Simulation summary

* rutile-type calcium bromide: r2SCAN+rVV10 magnitude of e²qQ/h at the Br site 79.7 MHz, highest zero-field quadrupole resonance frequency of the Br nuclei 41.3 MHz [experiment: CaBr2 (Pnnm): quadrupole coupling 75.1 MHz (for Br, for ⁷⁹Br, by solid-state NMR)]
* Tl2NiMn2O6 (thallium nickel manganese oxide) (R-3): r2SCAN+U+rVV10 magnitude of e²qQ/h at the O site 2.85 MHz, highest zero-field quadrupole resonance frequency of the O nuclei 0.856 MHz
* As1 La3 N1 S1 (P21/m): r2SCAN+rVV10 magnitude of e²qQ/h at the N site 0.634 MHz, highest zero-field quadrupole resonance frequency of the N nuclei 0.536 MHz, EFG tensor eigenvalue Vzz for S 0.83 ×10²¹ V/m², asymmetry parameter of the electric field gradient at S 0.75, magnitude of e²qQ/h at the S site 1.40 MHz, highest zero-field quadrupole resonance frequency of the S nuclei 0.760 MHz
* LaIrSb (lanthanum iridium antimonide) (P-62m): r²SCAN magnitude of e²qQ/h at the Sb site 176 MHz, highest zero-field quadrupole resonance frequency of the Sb nuclei 52.3 MHz
* MgNiRh4Ga2 (P4/mmm): r²SCAN magnitude of e²qQ/h at the Ni site 6.91 MHz, highest zero-field quadrupole resonance frequency of the Ni nuclei 3.45 MHz, EFG tensor eigenvalue Vzz for Rh 1.07 ×10²¹ V/m², asymmetry parameter of the electric field gradient at Rh 0.52
* Cu6 Ge2 P3 Sr2 (I4/mmm): r²SCAN magnitude of e²qQ/h at the Ge site 52.7 MHz, highest zero-field quadrupole resonance frequency of the Ge nuclei 8.78 MHz
* intermetallic SrLaAl (P63/mmc): r²SCAN magnitude of e²qQ/h at the La site 29.8 MHz, highest zero-field quadrupole resonance frequency of the La nuclei 6.39 MHz, EFG tensor eigenvalue Vzz for Al 0.42 ×10²¹ V/m², asymmetry parameter of the electric field gradient at Al 0.00, magnitude of e²qQ/h at the Al site 1.50 MHz, highest zero-field quadrupole resonance frequency of the Al nuclei 0.449 MHz
* MnZrSe4 (C2/m): r2SCAN+rVV10 magnitude of e²qQ/h at the Zr site 10.4 MHz, highest zero-field quadrupole resonance frequency of the Zr nuclei 3.09 MHz
* intermetallic Hf2ZnIn (I4/mmm): r²SCAN magnitude of e²qQ/h at the Zn site 14.6 MHz, highest zero-field quadrupole resonance frequency of the Zn nuclei 4.38 MHz, EFG tensor eigenvalue Vzz for In -10.9 ×10²¹ V/m², asymmetry parameter of the electric field gradient at In 0.00, magnitude of e²qQ/h at the In site 203 MHz, highest zero-field quadrupole resonance frequency of the In nuclei 33.9 MHz
* CuGe2Te4 (P-42m): r2SCAN+rVV10 magnitude of e²qQ/h at the Ge site 2.67 MHz, highest zero-field quadrupole resonance frequency of the Ge nuclei 0.442 MHz, EFG tensor eigenvalue Vzz for Te -47.0 ×10²¹ V/m², asymmetry parameter of the electric field gradient at Te 0.36
* ordered Ba0.5Sr0.5Sn3 (R-3m): r²SCAN magnitude of e²qQ/h at the Sr site 6.84 MHz, highest zero-field quadrupole resonance frequency of the Sr nuclei 1.14 MHz
* RbLuO2 (rubidium lutetium oxide) (R-3m): r²SCAN magnitude of e²qQ/h at the Lu site 1615 MHz, highest zero-field quadrupole resonance frequency of the Lu nuclei 346 MHz, EFG tensor eigenvalue Vzz for O -0.24 ×10²¹ V/m², asymmetry parameter of the electric field gradient at O 0.00, magnitude of e²qQ/h at the O site 0.147 MHz, highest zero-field quadrupole resonance frequency of the O nuclei 0.044 MHz
* Bi6CoO8(SO4)2 (C2): r2SCAN+U magnitude of e²qQ/h at the S site 3.68 MHz, highest zero-field quadrupole resonance frequency of the S nuclei 2.06 MHz
* Y3MnGa3Ge2 (P-62m): r²SCAN magnitude of e²qQ/h at the Ge site 53.9 MHz, highest zero-field quadrupole resonance frequency of the Ge nuclei 8.99 MHz
* intermetallic Au2ZnGa2 (P63/mmc): r²SCAN magnitude of e²qQ/h at the Ga site 7.94 MHz, highest zero-field quadrupole resonance frequency of the Ga nuclei 3.97 MHz
* LiScUSe4 (lithium scandium uranium selenide) (Imma): r2SCAN+rVV10 magnitude of e²qQ/h at the Sc site 1.95 MHz, highest zero-field quadrupole resonance frequency of the Sc nuclei 0.412 MHz
* Zr3NiAu2Al3 (P-62m): r²SCAN magnitude of e²qQ/h at the Ni site 7.32 MHz, highest zero-field quadrupole resonance frequency of the Ni nuclei 3.66 MHz, EFG tensor eigenvalue Vzz for Al 1.04 ×10²¹ V/m², asymmetry parameter of the electric field gradient at Al 0.31, magnitude of e²qQ/h at the Al site 3.67 MHz, highest zero-field quadrupole resonance frequency of the Al nuclei 1.08 MHz
* NiAlSi (nickel aluminum silicide) (Pnma): r²SCAN magnitude of e²qQ/h at the Al site 1.81 MHz, highest zero-field quadrupole resonance frequency of the Al nuclei 0.481 MHz, EFG tensor eigenvalue Vzz for Si -1.00 ×10²¹ V/m², asymmetry parameter of the electric field gradient at Si 0.54
* intermetallic Mg3Bi (P63/mmc): r²SCAN magnitude of e²qQ/h at the Bi site 126 MHz, highest zero-field quadrupole resonance frequency of the Bi nuclei 21.0 MHz
* Cs4RbK3I8 (R-3m): r2SCAN+rVV10 magnitude of e²qQ/h at the K site 0.492 MHz, highest zero-field quadrupole resonance frequency of the K nuclei 0.251 MHz
* intermetallic CaMgAuGa (C2/m): r²SCAN magnitude of e²qQ/h at the Mg site 7.20 MHz, highest zero-field quadrupole resonance frequency of the Mg nuclei 1.91 MHz, EFG tensor eigenvalue Vzz for Ga 4.15 ×10²¹ V/m², asymmetry parameter of the electric field gradient at Ga 0.05, magnitude of e²qQ/h at the Ga site 17.1 MHz, highest zero-field quadrupole resonance frequency of the Ga nuclei 8.58 MHz
* SrLaTiO4 (strontium lanthanum titanium oxide) (Aem2): r2SCAN+U magnitude of e²qQ/h at the La site 74.0 MHz, highest zero-field quadrupole resonance frequency of the La nuclei 15.3 MHz, EFG tensor eigenvalue Vzz for Ti -7.87 ×10²¹ V/m², asymmetry parameter of the electric field gradient at Ti 0.09, magnitude of e²qQ/h at the Ti site 47.0 MHz, highest zero-field quadrupole resonance frequency of the Ti nuclei 10.1 MHz
* Bi2NiRhO8 (P2/m): r2SCAN+U magnitude of e²qQ/h at the Ni site 21.5 MHz, highest zero-field quadrupole resonance frequency of the Ni nuclei 10.8 MHz, EFG tensor eigenvalue Vzz for Rh -16.1 ×10²¹ V/m², asymmetry parameter of the electric field gradient at Rh 0.58
* intermetallic NbRuRhAu (Pmmm): r²SCAN magnitude of e²qQ/h at the Ru site 47.7 MHz, highest zero-field quadrupole resonance frequency of the Ru nuclei 13.4 MHz, EFG tensor eigenvalue Vzz for Rh 3.45 ×10²¹ V/m², asymmetry parameter of the electric field gradient at Rh 0.95